First-principles data

GeSi6C (Pm), biaxially strained by +3% in the (010) plane | DFT (PBEsol) | atomic volume 18.3 Å3/atom
Al2BiLaO6 (I-42m) | CHGNet 0.3.0 (machine-learned potential) | lowest zone-centre optic mode frequency (negative when imaginary) -104.0 cm-1
LaB2C2 (P4/mbm), -1% biaxial strain in the (001) plane | DFT (PBEsol) | electronic DOS in a window of about ±0.2 eV centered on the Fermi energy 0.193 states/eV per atom
GeBiSbTe4, sheet, +3% uniaxial strain along a shortest lattice vector | DFT (PBE) | ionization potential 5.11 eV
PtLa3 (P6_3/mmc) | DFT (PBEsol) | theoretical density 9.232 g cm⁻³ | ⟨dNN⟩ 3.027 Å | cell parameter a 7.394 Å | unit-cell parameter c 4.649 Å | average Pt-site bond length (12 nearest neighbors) 3.365 Å
antifluorite Rb2S, biaxially strained by -1% in the (001) plane | DFT (PBE) | theoretical density 2.878 g cm⁻³ | ⟨dNN⟩ 3.363 Å | smallest first-neighbour distance of rubidium 3.363 Å | longest Rb bond length in the first coordination shell 3.363 Å | strain along the (001) plane normal 0.656 % [measured: unstrained Rb2S (fluorite, Fm-3m): density 2.99 g/cm³ (X-ray)]
As2CoNiO6 (P4mm) | DFT (PBE) | net magnetization 0.14 μB/atom
Pt4S2Se3Te3 (P3m1) | r2SCAN+D3(BJ) | cell parameter a 3.805 Å | unit-cell parameter c 20.77 Å | theoretical density 9.334 g cm⁻³ | ⟨dNN⟩ 2.549 Å
Ti8C5 (R-3m) | GFN1-xTB (tight binding) | atomic volume 11.8 Å3/atom
Si-II | DFT (PBE) (remark: without LO-TO splitting) | highest-frequency Γ mode without LO–TO splitting 333 cm-1 [measured: Si (diamond cubic, Fd-3m): highest zone-centre phonon 520 cm⁻¹ (single crystal, micro-Raman)]
β-Mo2N, biaxially strained by +1% in the (110) plane | DFT (PBE) | cell parameter a 4.257 Å | unit-cell parameter c 8.096 Å | theoretical density 9.324 g cm⁻³ | ⟨dNN⟩ 2.103 Å | smallest first-neighbour distance of molybdenum 2.103 Å | longest Mo bond length in the first coordination shell 2.130 Å [measured: unstrained Mo2N (tetragonal, I41/amd): a = 4.21, c = 8.06 Å; unstrained Mo2N (β, tetragonal, I41/amd): density 9.3 g/cm³]
ZnCuRh4O8 (F-43m), -1.2% biaxial strain in the (111) plane | DFT (PBE) | electronic DOS in a window of about ±0.4 eV centered on the Fermi energy 0.393 states/eV per atom | strain energy 2.526 meV per atom
Nb2TaTe6, freestanding sheet | DFT (PBE) | work function φ 4.65 eV
B2 AlPd, external pressure of 5 GPa | rSCAN | atomic volume 13.9 Å3/atom
Ni3Zr (Pm-3m) | DFT-LDA | polycrystalline longitudinal sound velocity 5.921 km/s | shear sound speed (polycrystalline) 2.921 km/s | elastic Debye temperature θD 424.0 K
Ni2CoMn (Pmmm) | revPBE (remark: doubtful: it includes the strain energy of another functional's geometry) | E_f 0.02 eV per atom